Calculated properties

We ran GW (G₀W₀@PBE) on MgCdTe2 (R3m, no. 160) (-3% biaxial strain in the (0001) plane) and found that its calculated direct band gap is 2.286 eV.
We ran HSE06@PBE on Li2SrSiO4 (lithium strontium orthosilicate) (P3121, no. 152) (at 10 GPa) and found that its calculated direct band gap is 7.129 eV.
When SnSSe (P-3m1) (-0.8% biaxial strain in the (0001) plane) is calculated with PBE0@PBE, the calculated direct band gap is 2.539 eV.
As measured, ZrTiO4 (alloy, Pbcn) has a band gap of 3.65 eV (diffuse reflectance at room temperature). We ran GW (G₀W₀@PBE) on ZrTiO4 (zirconium titanate) (I-4m2, no. 119) and found that its calculated direct band gap is 4.048 eV.
As measured, YNbO4 (C2/c) has an optical gap of 4.4 eV (at an unstated temperature, from Tauc plots of transmittance, on a single crystal). When YNbO4 (yttrium niobate) (I41/a, no. 88) (on the lattice of LaNbO4) is calculated with DFT (PBE), the calculated direct band gap is 3.849 eV.
Experimentally, BN (hexagonal layered, P63/mmc) has a smallest direct gap of 6.36 eV (film, 300 K, photocurrent excitation spectroscopy). We ran GW (G₀W₀@PBEsol) on h-BN (P63/mmc) (-1.2% biaxial strain in the (0001) plane) and found that its calculated direct band gap is 5.249 eV.
When perovskite KMgF3 (Pm-3m) (+3% biaxial strain in the (001) plane, other dimensions held) is calculated with HSE06@PBE, the calculated direct band gap is 9.352 eV.
We ran DFT-LDA on GaBNAs (P-6m2) (on the lattice of GaBNP) and found that its calculated direct band gap is 0.699 eV.